SrPdP2O7 (space group Imma); HSE06; theoretical least direct gap 2.54 eV; theoretical band gap with spin-orbit coupling 2.54 eV
C16H16N4O4 (space group P-1); HSE06; theoretical least direct gap 3.64 eV; theoretical band gap with spin-orbit coupling 3.60 eV
(H3O)BF4 (space group P-1); r2SCAN+rVV10; theoretical least direct gap 8.83 eV
Cu3MgV4O14 (space group P1); HSE06; theoretical least direct gap 3.66 eV
Sr3SiO (space group Pnma); GW (G0W0 from r2SCAN); theoretical least direct gap 0.94 eV; quasiparticle weight at valence top 0.73; quasiparticle weight at conduction bottom 0.75; theoretical band gap with spin-orbit coupling 0.94 eV; theoretical least direct gap with spin-orbit coupling 0.94 eV [measured: band gap = 0.84 eV (powder, diffuse reflectance), optical gap = 0.84 eV (from a Tauc plot for a direct gap, at room temperature, by diffuse reflectance, on a pressed powder)]
Cs3OBr (space group P6_3/mmc); HSE06; theoretical least direct gap 3.01 eV; theoretical band gap with spin-orbit coupling 3.00 eV
Ca6N2Te3 (space group R-3c); HSE06; theoretical least direct gap 2.85 eV; theoretical band gap with spin-orbit coupling 2.77 eV; theoretical least direct gap with spin-orbit coupling 2.77 eV
La2Pt2O5 (space group P4_2/m); GW (G0W0 from r2SCAN); theoretical least direct gap 3.49 eV; quasiparticle weight at valence top 0.75; quasiparticle weight at conduction bottom 0.76; theoretical band gap with spin-orbit coupling 3.21 eV; theoretical least direct gap with spin-orbit coupling 3.35 eV
Ba2AuPaTe5 (space group Cmc2_1); r2SCAN+rVV10; theoretical least direct gap 0.36 eV; theoretical band gap with spin-orbit coupling 0.05 eV
double perovskite Sr2LuReO6; HSE06; theoretical least direct gap 1.43 eV
antarcticite (CaCl2·6H2O); HSE06; theoretical least direct gap 6.45 eV; theoretical band gap with spin-orbit coupling 6.45 eV
SrGa4O7 (space group C2/c); HSE06; theoretical least direct gap 4.37 eV; theoretical band gap with spin-orbit coupling 4.37 eV
Ba3Br5Cl (space group C2/c); HSE06; theoretical least direct gap 5.90 eV; theoretical band gap with spin-orbit coupling 5.81 eV
Al3AsSe3 (space group Cm); HSE06; theoretical least direct gap 1.98 eV; theoretical band gap with spin-orbit coupling 1.97 eV
MgAuF6 (space group R-3); HSE06; theoretical least direct gap 2.58 eV; theoretical band gap with spin-orbit coupling 2.45 eV
Tl2MgO4 (space group Imma); HSE06; theoretical least direct gap 0.94 eV; theoretical band gap with spin-orbit coupling 0.93 eV; theoretical least direct gap with spin-orbit coupling 0.93 eV
YSc3Te6 (space group P2_1/m); HSE06; theoretical least direct gap 0.63 eV; theoretical band gap with spin-orbit coupling 0.43 eV; theoretical least direct gap with spin-orbit coupling 0.45 eV
Er2SiBr2 (space group P-3m1); HSE06 (remark: 4f levels left out); theoretical least direct gap 0.76 eV
HfZr2Se6 (space group P-31m); HSE06; theoretical least direct gap 1.87 eV; theoretical band gap with spin-orbit coupling 0.86 eV; theoretical least direct gap with spin-orbit coupling 1.74 eV
NaScVBr6 (space group P-31c); HSE06; theoretical least direct gap 3.23 eV
KNaEuTaO5 (space group P4/nmm); HSE06; theoretical least direct gap 3.58 eV
In2HfF6 (space group P-3m1); HSE06; theoretical least direct gap 4.50 eV; theoretical band gap with spin-orbit coupling 3.88 eV; theoretical least direct gap with spin-orbit coupling 4.49 eV
SbPS4 (antimony thiophosphate) (space group C222_1); HSE06; theoretical least direct gap 2.77 eV; theoretical band gap with spin-orbit coupling 2.52 eV; theoretical least direct gap with spin-orbit coupling 2.66 eV
RbCuUTe3 (space group Cmcm); r2SCAN+rVV10; theoretical least direct gap 0.57 eV; theoretical band gap with spin-orbit coupling 0.44 eV